Calculated properties

At the PET-OMAD-S (machine-learned potential) level, cubic LiCu2Si (lithium copper silicide) (Fm-3m) shows a mean atomic volume of 11.5 Å^3/atom. As measured, it has a volume of 12.04 Å³/atom (diffraction).
At the GGA-PBEsol level, CoIr3Sb4Te4 (R3) (+1.2% biaxial strain in the (0001) plane) shows a mean atomic volume of 21.6 Å^3/atom.
According to GGA-PBEsol, trigonal Ag-Al compound Ag2Al7 (P-31m) has a mean atomic volume of 16.3 Å^3/atom.
According to r²SCAN, InAl2P2Sb (Cm) (+2.4% uniaxial strain along [100]) has a mean atomic volume of 25.2 Å^3/atom.
At the r²SCAN level, trigonal zinc telluride (P3m1) shows a mean atomic volume of 28.6 Å^3/atom. Measurements on ZnTe (F-43m) find a volume of 28.08 Å³/atom (diffraction).
According to r²SCAN, triclinic Na3InI2Cl4 (P-1) has a mean atomic volume of 29.5 Å^3/atom.
According to HSE12s, orthorhombic ordered ZrTaSi0.5Ge0.5 (Cmcm) has a mean atomic volume of 18.3 Å^3/atom.
According to r²SCAN, orthorhombic Na2PdSe2 (sodium palladium selenide) (Cmc21) has a mean atomic volume of 22.5 Å^3/atom.
At the HSE06 level, cubic TaSTe (F-43m) shows a mean atomic volume of 24.5 Å^3/atom.
According to r²SCAN, rhombohedral NaGaIn2Cl6 (sodium gallium indium chloride) (R-3) has a mean atomic volume of 26.0 Å^3/atom.
According to r2SCAN+SOC, hexagonal Hf-Pt-Al compound HfPtAl (P63/mmc) has a mean atomic volume of 17.1 Å^3/atom.
At the GGA-PBEsol level, rhombohedral LuAgSSe (R-3m) shows a mean atomic volume of 21.6 Å^3/atom.
According to OFR2, tetragonal Ni-Au-Cd compound Ni2AuCd (P4/mmm) has a mean atomic volume of 14.0 Å^3/atom.
According to r2SCAN+D3(BJ), orthorhombic InGaS2Se (Cmc21) ([010] axis strained uniaxially by -1.5%) has a mean atomic volume of 23.1 Å^3/atom.
At the PET-OMat-S (machine-learned potential) level, VTl2F4 (I4/mmm) shows a mean atomic volume of 18.2 Å^3/atom.
According to MACE-MPA-0 (machine-learned potential), tetragonal LaCuN (lanthanum copper nitride) (P42/mmc) has a mean atomic volume of 16.9 Å^3/atom.